First-principles data

crystal; space group; case; method; remark; result; measured
CrVO4-type thallium(III) phosphate; -; point defect Sn_Tl, on 1 of 6 sublattice sites; BLYP; -; "calculated widest DOS gap near the Fermi level EF 0.697 eV; calculated electronic gap between occupied and empty levels 0.000 eV"; -
CsSrBi; #129; -; SOGGA11; -; "calculated widest DOS gap near the Fermi level EF 1.204 eV; calculated electronic gap between occupied and empty levels 1.204 eV"; -
In4GaAl3N8; P3m1; Sn substituting for Al (site 3 of 3), 1 in 9; DFT-HSE06; -; "calculated widest DOS gap near the Fermi level EF 0.974 eV; calculated electronic gap between occupied and empty levels 0.000 eV"; -
ZnTe (zinc telluride); -; -; PBEsol+D3(BJ); -; "calculated widest DOS gap near the Fermi level EF 1.140 eV; calculated electronic gap between occupied and empty levels 1.140 eV"; band gap = 2.25 eV (zinc blende)
ordered Sn₀.₁₂₅Si₀.₈₇₅C; #5; -; M06-HF; -; "calculated widest DOS gap near the Fermi level EF 7.130 eV; calculated electronic gap between occupied and empty levels 7.130 eV"; -
Zn2SiO4-V; Imma; Ge substituting for Si, 1 in 4; HISS; -; "calculated widest DOS gap near the Fermi level EF 5.051 eV; calculated electronic gap between occupied and empty levels 5.051 eV"; undoped Zn2SiO4 (willemite, R-3): band gap = 5.4 eV
GeBi2Te4; R-3m; Ca substituting for Bi, 12.5% Ca; DFT-HSE06; -; "calculated widest DOS gap near the Fermi level EF 1.106 eV; calculated electronic gap between occupied and empty levels 0.000 eV"; undoped GeBi2Te4 (R-3m): band gap = 0.2 eV
Ba₄HfO₆; #167; point defect La_Ba (6-fold site), on 1 of 16 sublattice sites; DFT-HSE06; doubtful: the cells may be in different spin or electronic states, so their differences needn't come from the stated change; calculated widest DOS gap near the Fermi level EF 4.158 eV; -
Li₄TeO₅; #2; point defect S_O (site 5 of 5), on 1 of 20 sublattice sites; DFT-HSE06; -; "calculated widest DOS gap near the Fermi level EF 3.954 eV; calculated electronic gap between occupied and empty levels 3.954 eV"; -
RbBeI3; C2/m; Te substituting for I (3-fold site), 1 in 18; DFT-HSE06; -; "calculated widest DOS gap near the Fermi level EF 2.737 eV; calculated electronic gap between occupied and empty levels 1.659 eV; total magnetization of the cell 1 μ_B; maximum local spin moment 0.380 μ_B"; -
hexagonal cadmium telluride; -; point defect P_Cd, on 1 of 18 sublattice sites; DFT-PBEsol; doubtful: the moment doesn't fit the electron count, so bands are partly filled on this k-mesh; "calculated widest DOS gap near the Fermi level EF 0.733 eV; calculated electronic gap between occupied and empty levels 0.000 eV"; CdTe (P63mc): band gap = 1.47 eV (film, UV-Vis absorption)
Cd3Zn2Se3Te2; P1; Br substituting for Se (next to 4 Cd), 1 in 9; DFT-HSE06; -; "calculated widest DOS gap near the Fermi level EF 1.134 eV; calculated electronic gap between occupied and empty levels 0.000 eV"; -
α-SnSe; Pnma; Cl substituting for Se, 12.5% Cl; DFT-HSE06; -; "calculated widest DOS gap near the Fermi level EF 0.586 eV; calculated electronic gap between occupied and empty levels 0.000 eV"; undoped SnSe (orthorhombic alpha-SnSe, Pnma): band gap = 0.96 eV (single crystal, 300 K)
RbScIn₂Cl₆; #146; -; DFT-HSE06; -; "calculated widest DOS gap near the Fermi level EF 3.877 eV; calculated electronic gap between occupied and empty levels 3.877 eV"; -
Cu₂MnSiS₄; #121; point defect Al_Si, on 1 of 5 sublattice sites; DFT-HSE06; -; "calculated widest DOS gap near the Fermi level EF 2.328 eV; calculated electronic gap between occupied and empty levels 0.000 eV; total magnetization of the cell 24 μ_B; maximum local spin moment 4.460 μ_B"; -
SiO₂ (silica); #1; point defect Nb_Si (site 2 of 4), on 1 of 16 sublattice sites; r²SCANh; -; "calculated widest DOS gap near the Fermi level EF 4.003 eV; calculated electronic gap between occupied and empty levels 2.407 eV; total magnetization of the cell 1 μ_B; maximum local spin moment 0.465 μ_B"; undoped SiO2 (phase not stated): band gap = 9.0 eV (300 K)